Calculated properties

In experiments on KAu2 (P63/mmc), the volume is 22.34 Å³/atom (diffraction). Within r²SCAN, C14 Laves phase KAu₂ is found to have an atomic volume of 22.8 A^3/atom.
Within HSE06, Ra₂LuSbO₆ in Fm3̄m, #225 is found to have an atomic volume of 15.0 A^3/atom.
Sn₂WO₆ in P3, #143 was studied in r²SCAN+rVV10, where its atomic volume equals 14.2 A^3/atom.
PdTlPb in F4̄3m, #216 was studied in PBEsol, where its atomic volume equals 24.2 A^3/atom.
Sc2HfN in P63/mmc was studied in r²SCAN, where its atomic volume equals 17.5 A^3/atom.
Measurements on NaYO2 (C2/c) find a volume of 13.62 Å³/atom (diffraction). Within r²SCAN, NaYO2 in P63/mmc is found to have an atomic volume of 14.0 A^3/atom.
Li₂Mg₂In in R3m, #160 was studied in PBEsol, where its atomic volume equals 19.9 A^3/atom.
In experiments on Na2W2O7 (Cmce), the volume is 14.36 Å³/atom (diffraction). Na₂W₂O₇ in Cmce, #64 was studied in r²SCAN+rVV10, where its atomic volume equals 14.0 A^3/atom.
Within r²SCAN+rVV10, In₂SeS in R3m, #160 is found to have an atomic volume of 27.8 A^3/atom.
MgTi₂CN₂ in P3̄m1, #164 was studied in r²SCAN, where its atomic volume equals 9.9 A^3/atom.
Li₄IrH₃ in R3̄m, #166 was studied in r²SCAN, where its atomic volume equals 8.9 A^3/atom.
Na₂ScInO₄ in R3̄m, #166 was studied in r²SCAN+rVV10, where its atomic volume equals 11.9 A^3/atom.
chalcopyrite CuAlTe₂ was studied in r²SCAN, where its atomic volume equals 27.4 A^3/atom.
In the lab, ZrC (Fm-3m) shows a volume of 12.98 Å³/atom (298 K, diffraction). Within r²SCAN+rVV10, rock-salt ZrC in Fm-3m is found to have an atomic volume of 13.0 A^3/atom.
Within r²SCAN, K₄CO₄ in I4̄, #82 is found to have an atomic volume of 16.2 A^3/atom.
Within r²SCAN+rVV10, MgInCl₃ in Pm3̄m, #221 is found to have an atomic volume of 24.1 A^3/atom.